DFT results

formula  space group  method  remark  energy of formation [eV per atom]  experiment
AuIn3Sn4  C2/m  MACE-MPA-0 (machine-learned potential)  -  0.02  -
Ni4GeSi  Pmn21  LAK  doubtful: it includes the strain energy of another functional's geometry  -0.27  -
ScGe2SbTe5  P3m1  DFT-LDA  doubtful: it includes the strain energy of another functional's geometry  -0.39  -
Tl2InI3  Cmmm  PET-MAD-S 1.6 (machine-learned potential)  -  -0.79  -
RuNiSi4  R-3m  DFT-LDA  doubtful: it includes the strain energy of another functional's geometry  -0.40  -
GeSb2Te4  R3m  rVV10  -  -0.11  GeSb2Te4 (phase not stated): formation enthalpy = -92 kJ/mol
CoPdSn4  P4/mmm  MACE-MPA-0 (machine-learned potential)  -  -0.23  -
BaHfInSi2  Cmmm  DFT (PBE)  -  -0.24  -
Zr3CN2  C2/m  LAK  doubtful: it includes the strain energy of another functional's geometry  -1.59  -
Ta3VSe10  P-4  DFT (PBEsol)  -  -0.33  -
Zr2MoRh3  R-3m  DFT (PBEsol)  doubtful: it includes the strain energy of another functional's geometry  -0.52  -
Co5NiGe3Si3  Imm2  DFT (r2SCAN)  doubtful: it includes the strain energy of another functional's geometry  -0.07  -
Na4SbTaAs4  I222  MS2  doubtful: it includes the strain energy of another functional's geometry  -0.32  -
rocksalt YP  -  PET-OMAD-S (machine-learned potential)  -  -1.69  formation enthalpy = -73.7 kcal/mol (NaCl type)
Li2H2OTe  Pm  PBE+D3(BJ)  -  -0.96  -
Ta2Al3C4  P63/mmc  PET-OMAD-S (machine-learned potential)  -  -0.32  -
spinel CdAl2O4  Fd-3m  DFT (PBEsol)  -  -2.54  formation enthalpy = -1917 kJ/mol (298 K, Kubaschewski's thermochemical tables)
BiAlO3  Cm  SCAN  doubtful: it includes the strain energy of another functional's geometry  -2.17  -
GaIn2Sb2As  P3m1  TPSS  doubtful: it includes the strain energy of another functional's geometry  -0.05  -
MoN  P63mc  PET-OMAD-S (machine-learned potential)  -  -0.31  MoN (phase not stated): formation enthalpy = -70 kJ/mol
CdCu5  P6/mmm  DFT (PBEsol)  -  0.10  -
rocksalt GaN  Fm-3m  DFT-LDA  -  -0.36  GaN (P63mc): formation enthalpy = -160 kJ/mol
HfTiW2Si4  Pmm2  r2SCAN+rVV10  doubtful: it includes the strain energy of another functional's geometry  -0.22  -
BSbO4  I41/amd  SevenNet-0 (machine-learned potential)  -  -1.73  -